[r²SCAN] tetragonal ordered In0.25Ga0.25Al0.5Sb in P-4m2, No. 115, under an applied pressure of 2 GPa (remark: doubtful: the pseudopotential, basis or grid may have caused an error): minimum optical phonon frequency ω_min at the Γ point (imaginary modes negative) = 42.26 cm⁻¹
[MS2] rhombohedral Hf2Ta3Pt in R-3m, No. 166: theoretical band-gap energy = 0.00 eV
[GGA-PBEsol] β-Bi2Ti4O11, ε_[010] = +1%, uniaxial: theoretical band-gap energy = 2.09 eV [measured: unstrained Bi2Ti4O11 (monoclinic, C2/c): optical gap = 3.24 eV (powder, UV-Vis diffuse reflectance)]
[EAM (force field)] monoclinic Fe2Pt3Ni in C2/m, No. 12: mean atomic volume = 12.8 Å³ per atom
[HSE06] cubic TiRh2In in Fm-3m, No. 225: mean atomic volume = 15.4 Å³ per atom
[GGA-PBEsol] rhombohedral Ca2MgAl3 in R-3m, No. 166: in-plane ρλ product = 10.24 10⁻¹⁶ Ω m², bulk resistivity × MFP, c direction = 14.37 10⁻¹⁶ Ω m², Poisson's ratio (Hill) = 0.204, aggregate compressional wave velocity V_P = 6.576 km s⁻¹, v_t (polycrystal) = 4.008 km s⁻¹, elastic Debye temperature θ_D = 468.4 K
[PET-OMat-S+D3(BJ) (machine-learned potential)] beta-SeO2: mean atomic volume = 14.6 Å³ per atom [measured: SeO2 (P42/mbc): volume = 14.58 Å³/atom (139 K, diffraction)]
[AM05] trigonal HfTi2Cu3 in P-3m1, No. 164: DOS within ~0.2 eV of E_F = 1.048 states/eV per atom, spin polarisation of the electronic states near the Fermi level = 9.09 %, largest atomic spin magnetic moment = 0.705 μB
[r²SCAN] Mg5Se3Te2 in R3m: minimum optical phonon frequency ω_min at the Γ point (imaginary modes negative) = 29.57 cm⁻¹
[HSE06] orthorhombic ordered Sn0.5Si0.5O2 in C2221, No. 20 (remark: doubtful: it includes the strain energy of another functional's geometry): enthalpy of formation = -2.16 eV/atom
[r2SCAN-L] orthorhombic Pd3Al in Immm, No. 71: DOS within ~0.4 eV of E_F = 0.553 states/eV per atom
[HSE06] tetragonal NaScO2 in I41/amd, No. 141: theoretical E_g (direct) = 5.294 eV